Formula; Symmetry; System; Functional; Remark; Result; experimental value
Al₂SSeTe; P1; ordering with P1 symmetry, 62% of pairs unlike; DFT (PBEsol); doubtful: it relaxed to a cell whose proportions differ from the given one's by over 8%; bulk modulus B_0 29 GPa; -
Mn₄RuGe; Cmmm; -; MACE-MPA-0 (machine-learned potential); -; V/N 12 Å³ per atom; -
LiCa2AgCl6; R3; at 0.5 GPa; DFT (PBEsol); -; electron effective mass 0.48 m0; -
K2SrNb2O7; I4/mmm; -; DFT (PBEsol); -; electron effective mass 0.42 m0; -
NaGdRuH₆; F4̄3m; -; PBEsol+U+SOC; -; "largest atomic spin magnetic moment 6.845 μB; highest atom-resolved orbital moment m_L in absolute value 0.006 μB"; -
Ag₂CdSnTe₄; I4̄2m; +2% uniaxial strain parallel to [001]; M11; -; "calculated smallest valence-to-conduction band gap at the same k-point 4.503 eV; optical transition energy (median) 8.496 eV"; -
Sr₂HfPtO₆; Fm3̄m; -; HSE06 hybrid DFT; -; V/N 13 Å³ per atom; -
cadmium manganite; Imma; -; DFT (PBEsol); -; lowest optical-branch frequency at the BZ center (negative for an imaginary mode) 65.32 1/cm; -
Pb₃Au₂Zn₂P₄; P3̄m1; +2.4% shear deformation between [112̄0] and [0001]; r2SCAN meta-GGA; -; calculated band gap E_g 0.0 eV; -
Li₄CdN₂; C2/m; biaxially strained by -1.2% in the (0001) plane; MN15-L; doubtful; Im(ñ) at 589 nm 0.397; -
silica; P2₁2₁2₁; +2% biaxial (010) strain at constant perpendicular cell length; DFT (PBEsol); -; electron effective mass 0.55 m0; SiO2 (amorphous): electron mass = 0.5 m_e (film, tunnelling effective mass, thermally grown thin oxide, Fowler-Nordheim tunnelling)
Ru₆Co; R3̄m; P = 1.5 GPa; MS-B86bl; -; "DOS within ~0.2 eV of E_F 1.207 states/eV per atom; spin polarisation of the electronic states near the Fermi level 17.51 %; largest atomic spin magnetic moment 1.443 μB"; -
Ti₅Ta₄Pt; P4/mmm; -; DFT (PBEsol); -; "mass per unit volume 11.66 g/cm^3; average nearest-neighbor distance 2.767 Å; lattice parameter a 3.196 Å; unit-cell edge length c 16.15 Å; average distance from the Pt site to its 8 nearest neighbors 2.732 Å"; -
PtPd₂Al; Fmmm; +2% uniaxial strain parallel to [100]; MACE-MPA-0 (machine-learned potential); -; V/N 15 Å³ per atom; -
dysprosium niobate; C2/c; -; r2SCAN meta-GGA; -; calculated band gap E_g 1.4 eV; band gap = 4.93 eV (monoclinic fergusonite, powder, UV-vis diffuse reflectance)
CrPt₄Ag₃; I4/mmm; -; BEEF-vdW; -; "DOS within ~0.2 eV of E_F 0.581 states/eV per atom; spin polarisation of the electronic states near the Fermi level 20.09 %; largest atomic spin magnetic moment 2.887 μB"; -
Mg7S2Se2Te3; R3m; -2.25% biaxial strain in the (11-20) plane; HSE06 hybrid DFT; -; "calculated smallest valence-to-conduction band gap at the same k-point 2.326 eV; energy difference ΔE with respect to the unstrained lattice 6.804 meV/atom; mean in-plane normal stress in the tension-positive convention -1.688 GPa"; -
Pb₃Nb₂TiO₉; P3̄m1; -; HSE06 hybrid DFT; -; calculated band gap E_g 0.0 eV; -
Sr₃TiFe₂O₉; P4/mmm; +0.8% uniaxial strain parallel to [110]; DFT (PBEsol); -; "DOS within ~0.4 eV of E_F 0.204 states/eV per atom; spin polarisation of the electronic states near the Fermi level -33.20 %; largest atomic spin magnetic moment 2.671 μB; energy difference ΔE with respect to the unstrained lattice 0.539 meV/atom; stress along the uniaxial loading direction (positive for tension) 2.133 GPa"; -
monoclinic magnesium tungstate; -; -; mTASK; -; calculated band gap E_g 4.5 eV; band gap = 4.06 eV (wolframite, monoclinic)
CoNiCu₃Al₅; P4mm; -; MACE-MPA-0 (machine-learned potential); -; bulk modulus B_0 146 GPa; -
LaAlHfO5; C2/c; -; AM05; doubtful: it includes the strain energy of another functional's geometry; E_form -3.2 eV/atom; -
NbV₄Ni; F4̄3m; -; PET-OMat-S (machine-learned potential); -; V/N 14 Å³ per atom; -
C₅FeS₅; C2/c; P = 6 GPa; HSE06 hybrid DFT; -; electron effective mass 3.32 m0; -
niobium tetratelluride; P4/mcc; biaxially strained by +1.5% in the (100) plane; MACE-MPA-0 (machine-learned potential); -; "energy difference ΔE with respect to the unstrained lattice 3.457 meV/atom; mean in-plane normal stress in the tension-positive convention 1.221 GPa"; -
FeCoNi₂B₄; Pm; +3% uniaxial strain parallel to [100]; MACE-MPA-0 (machine-learned potential); -; V/N 8 Å³ per atom; -
MgHg₂S₃; Cm; -; HSE06 hybrid DFT; -; E_form -0.7 eV/atom; -
C₁₂H₁₀As₂Te₂; P1; -; HSE06+D3; -; V/N 14 Å³ per atom; -
AgCNSe; Pnnm; +2.4% biaxial (010) strain at constant perpendicular cell length; r2SCAN meta-GGA; -; "harmonic mean of the directional hole effective masses 0.690 m0; energy difference ΔE with respect to the unstrained lattice 1.570 meV/atom; mean in-plane normal stress in the tension-positive convention 0.762 GPa"; -
MoCo₄Al₅; P4/mmm; biaxially strained by -2% in the (100) plane; r2SCAN meta-GGA; -; "unit-cell edge length c 14.80 Å; mass per unit volume 6.584 g/cm^3; average nearest-neighbor distance 2.452 Å; shortest bond length from Mo to its first coordination sphere 2.733 Å; longest center-to-vertex distance in the Mo coordination polyhedron 2.879 Å; strain along the (100) plane normal 2.183 %"; -
BaPbNCl; Pmm2; P = 4.5 GPa; MACE-MPA-0 (machine-learned potential); -; V/N 26 Å³ per atom; -
B₇N₂P₃As₂; R3m; -; HSE06 hybrid DFT; -; calculated band gap E_g 1.0 eV; -